We ran MACE-MPA-0 (machine-learned potential) on cubic Zn-La-Y-Al compound ZnLaYAl (#216) and found that its shear modulus (Hill average) is 30.10 GPa, its Young's modulus (Hill average) is 75.95 GPa, its elastic constant C11 is 77.53 GPa, its elastic constant C12 is 40.82 GPa, its elastic constant C44 is 41.94 GPa and its Poisson's ratio (Hill average) is 0.261.
When rhombohedral strontium palladium chloride (SrPdCl6) (#148) is calculated with evGW0@PBEsol, the calculated band gap is 3.46 eV.
When rhombohedral Au-Cu compound Au2Cu3 (#166) is calculated with DFT-HSE06, the calculated band gap is 0.00 eV.
When trigonal Ga2Mg2Se3Te2 (#164) is calculated with r2SCAN+D3(BJ), the mean electron mass is 0.28 m_e.
When Nb2Pt (I4/mcm) (+1.6% biaxial strain in the (001) plane, other dimensions held) is calculated with r2SCAN+SOC, the density of states within about 0.2 eV of the Fermi level is 0.838 states/eV per atom, the energy relative to the unstrained cell is 14.19 meV/atom and the mean in-plane stress, positive in tension is 7.788 GPa.
When LaSF (P4/nmm) is calculated with DFT-HSE06, the calculated band gap is 2.42 eV. In the lab, it shows an optical gap of 2.8 eV (at an unstated temperature).
When rhombohedral ordered GeTe0.25Se0.75 (#160) is calculated with PET-OMAD-S (machine-learned potential), the elastic Debye temperature is 227.4 K.
When MgSc3Ag2 (P4/mmm) is calculated with DFT-HSE06, the elastic constant C33 is 72.29 GPa, the elastic constant C44 is 55.94 GPa, the Poisson's ratio (Hill average) is 0.278, the longitudinal speed of sound in a polycrystal is 4.810 km/s, the transverse speed of sound in a polycrystal is 2.667 km/s and the elastic Debye temperature is 318.9 K.
We ran DFT-PBEsol on Pd7Co (Fm-3m) and found that its volume is 14.2 Å³/atom.
We ran TASK on Li3CeBi2 (P-3m1) (+0.75% biaxial strain in the (10-10) plane) and found that its largest spin moment on one atom is 0.957 μB.
When tetragonal Sc-Zr-Cu compound Sc3ZrCu2 (#123) (+2.4% biaxial strain in the (001) plane, other dimensions held) is calculated with PET-OMat-S (machine-learned potential), the energy relative to the unstrained cell is 11.43 meV/atom and the mean in-plane stress, positive in tension is 3.767 GPa.
We ran r2SCAN+D3(BJ) on tetragonal gallium phosphide (GaP) (#136) and found that its calculated band gap is 1.44 eV. Experimentally, GaP (phase not stated) has a band gap of 2.3 eV (indirect, approximate).